Compound & Space group & Case & Theory & Result & experiment \\
\hline
Cs2F6Po & Fm-3m & - & r2SCAN+rVV10 & net spin moment 0.00 μB/atom & - \\
MDH & Cmc21 & - & r2SCAN+rVV10 & ΔHf -1.87 eV per atom & Mg(OH)2 (P-3m1): formation enthalpy = -924.66 kJ/mol (298 K) \\
lithium calcium germanate & I-4 & - & r²SCAN & net spin moment 0.00 μB/atom & - \\
Li3Sc5Rh2Cd2 & F-43m & no spin & r²SCAN & ΔHf -0.40 eV per atom & - \\
As2Ir2U & P4/nmm & - & r²SCAN & ρ_calc 14.20 g/cm3; energy relative to competing phases 130 meV/atom; E_coh 5.70 eV per atom; electronic density of states at the Fermi level N(EF) 0.51 per eV per atom & - \\
thallium(III) oxide fluoride & Pca21 & - & r²SCAN & ρ_calc 9.50 g/cm3; E_coh 3.28 eV per atom & TlOF (cubic, I213): density = 9.9 g/cm³ \\
Br5Cs3Zn & I4/mcm & - & DD-r2SCANH with spin-orbit coupling & theoretical VBM–CBM gap 6.62 eV & - \\
Cs4Rb3Ni2F11 & I4/mmm & - & r²SCAN & volume 19.8 A^3/atom & - \\
NPReU & P4/nmm & - & r²SCAN & max. atomic moment 1.38 Bohr magnetons; saturation magnetisation μ_0M_s 0.27 T; magnitude of the spin polarization at the Fermi level 66 %; energy of the lowest non-ferromagnetic order relative to the ferromagnetic state 50 meV per magnetic atom & - \\
LiMnScSe3 & P6322 & element: Mn & r2SCAN+U+V (U and V by linear response) & maximum local magnetic moment (r2SCAN+U+V) 4.56 Bohr magnetons & - \\
Ba2PCl & R-3m & - & r²SCAN & ρ_calc 3.98 g/cm3; energy relative to competing phases -53 meV/atom; E_coh 4.16 eV per atom & density = 4.01 g/cm³ (anti-α-NaFeO2 type) \\
iron(II) orthosilicate spinel & - & pH: 7 & a Pourbaix diagram (r2SCAN+U, with tabulated energies of ions and oxides) & energy above the Pourbaix hull at pH = 7 and E = 1.23 V 0.34 eV per atom; atomic fraction lost to dissolution or gas evolution at pH 7 and 1.23 V (excluding O and H) 33 %; volume ratio of oxygen-containing solid products to the parent phase at pH 7 and 1.23 V 0.7 & - \\
Al2Se3 & Cc & - & HSE & net spin moment 0.00 μB/atom & - \\
K2NiAs2 & Cmcm & - & r2SCAN+rVV10 & ΔHf -0.36 eV per atom & - \\
CaZn2F6 & C2/m & - & r²SCAN & net spin moment 0.00 μB/atom & - \\
CuF5Ni & C2 & - & r2SCAN+U & net spin moment 0.00 μB/atom & - \\